Task: estimate the optB86b-vdW result for TlF (thallium(I) fluoride) (Fm-3m, no. 225).
Answer: volume per atom 21.8 Å³/atom
Measurements on TlF (Pma2) find a volume of 20.52 Å³/atom (diffraction).

Task: estimate the r²SCAN result for L12 Co3Pt.
Answer: calculated band-gap energy 0.00 eV

Task: estimate the r²SCAN result for the (10-10) surface plane of zirconium sulfide Zr3S2 (P63/mmc, no. 194).
Answer: E_vac − EF 4.27 eV

Task: estimate the r²SCAN result for the erbium lead carbide Er10Pb4C3 (I4/mmm, no. 139).
Answer: spectral width of the hyperbolic region 0.00 eV, chroma 4, CIELAB L* 74, red–green coordinate a* -1, colour coordinate b* 4 and lowest plasma energy Ep over electric-field directions 1.13 eV

Task: estimate the r²SCAN result for the (0001) surface plane of Li-Ni-Ga compound LiNiGa (P-3m1, no. 164) (no spin).
Answer: surface energy γ 1.05 J m-2

Task: estimate the r²SCAN+rVV10 result for NH4K3Na3Tl3Be4InAlF22 (P1, no. 1).
Answer: total magnetic moment per atom 0.00 μB/atom

Task: estimate the r²SCAN+rVV10 result for Cd4SbPI2 (Pc).
Answer: calculated band-gap energy 1.33 eV

Task: estimate the r²SCAN result for the bismuth scandium chloride BiScCl6 (R3, no. 146).
Answer: modulus of rigidity (G) 5 GPa and tensile modulus 12 GPa

Task: estimate the r²SCAN+rVV10 result for the lithium gallium antimonide LiGaSb4 (F222, no. 22).
Answer: incompressibility 28 GPa

Q: What does r²SCAN give for the (10-11) surface plane of Y-Mo-Ru compound Y2MoRu3 (R-3m, no. 166)?
A: The E_vac − EF is 2.76 eV.

Q: What does r²SCAN give for CaMg2 (Fd-3m)?
A: The r2SCAN resistivity of a square wire of width 8 nm at 300 K is 27.6 uOhm cm and the density × phonon-limited electrical resistivity at 300 K is 16.5 μΩ cm g/cm³.

Q: What does r²SCAN give for the (102) surface plane of calcium silver aluminum silicide CaAg4Al8Si (P4mm, no. 99)?
A: The surface energy γ is 1.09 J m-2.

Task: estimate the HSE06 result for Cs2CdSiO4 (C2221).
Answer: calculated direct gap Eg^dir 4.48 eV

Task: estimate the r²SCAN result for the (312) surface plane of Sc-Hf-Zr-Os compound ScHf2ZrOs4 (I4/mmm, no. 139).
Answer: surface energy γ 2.98 J m-2

Task: estimate the r²SCAN result for Hf3ZrO (Cm).
Answer: mean imaginary relative permittivity ε″ due to interband transitions in the 800–2500 nm range 36.8, volume-normalized absorption cross-section of a small spherical particle in water, averaged over λ = 700–1350 nm 4.7 μm² per μm³ and volume-normalized absorption cross-section of a small spherical particle in water, averaged over λ = 400–700 nm 13.6 μm² per μm³

Q: What does r²SCAN give for the barium bismuth aluminum sulfide Ba2BiAlS5 (Pnma, no. 62)?
A: The calculated direct gap Eg^dir is 2.91 eV.

Task: estimate the r²SCAN+rVV10 result for the platinum chromium selenide Pt2CrSe2 (P2/c, no. 13).
Answer: ρ 10.00 g/cc, decomposition energy (negative if stable) 355 meV/atom, cohesive energy 4.42 eV per atom and DOS at EF 0.43 per eV per atom

Task: estimate the Boltzmann equation in the hybrid HSE06 result for ScRh(BO3)2 (R-3, no. 148) (temperature: 300).
Answer: HSE06 lattice thermal conductivity κ_lat at 300 K, averaged over x, y and z 27.9 W/(m K), min. principal κL (300 K, BTE, HSE06) 21.10 W/(m K), anisotropy factor κ_lat(max)/κ_lat(min) at T = 300 K from the BTE with the HSE06 hybrid functional 1.48, avg. phonon linewidth/frequency (300 K, BTE, HSE06) 0.78 % and ratio of coherences' conductivity κC to total lattice thermal conductivity at 300 K (Boltzmann equation, HSE06) 0.99 %

Q: What does r²SCAN+U+rVV10 give for Ba2CuF6 (Cmce)?
A: The volume per atom is 14.8 Å³/atom.
Measurements on it find a volume of 15.09 Å³/atom (diffraction).

Task: estimate the a learned potential, harmonic, on a structure that the potential relaxed and DFT didn't result for the nickel aluminum germanide NiAl8Ge (I-4m2, no. 119).
Answer: MLIP-predicted lowest ω_opt(Γ) (< 0 if imaginary) 36 cm⁻¹, highest Γ-point phonon frequency without LO-TO splitting (machine-learning potential) 310 cm⁻¹, lowest cell-doubling zone-boundary phonon frequency (MLIP, imaginary modes shown as negative) -43 cm⁻¹, largest imaginary phonon frequency from a machine-learning potential (given as negative, 0 if none) -44 cm⁻¹ and maximum phonon frequency (machine-learning potential) 344 cm⁻¹

Task: estimate the HSE06 result for rhombohedral BaTiO3 (R3m).
Answer: volume per atom 12.9 Å³/atom
As measured, BaTiO3 (R3m) has a volume of 12.83 Å³/atom (diffraction).

Q: What does derived from displacements and Berry phases for the dielectric response (r²SCAN+U) give for Na14Cu7Ti5Sn2O28 (C2/m)?
A: The frequency of the softest polar mode is 145 cm⁻¹.

Task: estimate the r²SCAN+U result for NaNbSb2O6 (Pa-3, no. 205).
Answer: calculated band-gap energy 3.38 eV

Q: What does AMSET (r²SCAN's bands fitted to HSE06's, with spin-orbit coupling) give for Zn2InSbO6 (R3, no. 146) (temperature: 300, bands: hse06, carriers: electrons, doping: 19)?
A: The AMSET electron drift mobility at T = 300 K is 182 cm2/V·s, the μe (AMSET, 300 K, second-best axis) is 183 cm2/V·s, the fraction of electron scattering due to polar phonons in the pure crystal at 300 K is 93 %, the Fröhlich scattering rate for electrons in the pristine material at 300 K is 36.4 per ps, the μn from AMSET at 300 K and 10¹⁹ electrons/cm³ is 168 cm2/V·s and the AMSET n-type conductivity at 300 K for n = 10¹⁹ cm⁻³ is 268 S/cm.

Q: What does HSE06 give for CuGaSeS (I212121, no. 24)?
A: The calculated direct gap Eg^dir is 1.74 eV.
Experiment gives CuGaSeS (I-42d) an optical gap of 1.92 eV (temperature not clearly stated, probably 77 K, absorption).

Q: What does r²SCAN give for Cu2GeO3 (Cmc21, no. 36) (temperature: 300)?
A: The lattice thermal conductivity along [001] at 300 K obtained by solving the BTE with r2SCAN force constants is 4.15 W/(m K).

Task: estimate the r²SCAN+rVV10 result for the barium palladium hafnium oxide BaPd3Hf4O12 (Im-3, no. 204).
Answer: incompressibility 221 GPa

Task: estimate the r²SCANh result for the lead lanthanum titanium oxide Pb4La4Ti7O24 (R3, no. 146).
Answer: total magnetic moment per atom 0.00 μB/atom

Task: estimate the r²SCAN result for the Zr-Cu-Zn-In compound Zr3Cu5ZnIn (R3m, no. 160).
Answer: total magnetic moment per atom 0.00 μB/atom

Task: estimate the r²SCAN result for NiCu3Zn2 (P4/mmm) (spin-orbit: if heavy).
Answer: minimum over directions of the phonon-limited resistivity ρ at 300 K (r2SCAN, with SOC correction if any) 2.84 uOhm cm, maximum-to-minimum directional resistivity ratio from r2SCAN with any spin-orbit coupling correction 1.37, phonon-limited resistivity at 77 K from the Ziman formula (r2SCAN, including any spin-orbit correction) 0.53 uOhm cm, temperature coefficient of the phonon-limited resistivity at 300 K (r2SCAN, with any spin-orbit correction) 0.362 % per K, r2SCAN Drude scattering time τ of electrons at 300 K, including any SOC correction 25.3 fs and plasma frequency (r2SCAN, with any SOC correction) 7.48 eV

Task: estimate the r²SCAN result for the gadolinium molybdenum oxide Gd2Mo4O15 (P-1, no. 2).
Answer: volume per atom 15.2 Å³/atom
Experiment gives Gd2Mo4O15 (P-1) a volume of 15.09 Å³/atom (296 K, diffraction).

Task: estimate the r²SCAN result for the (112) surface plane of niobium tungsten silicide Nb4WSi3 (I4/mcm, no. 140).
Answer: surface energy γ 2.56 J m-2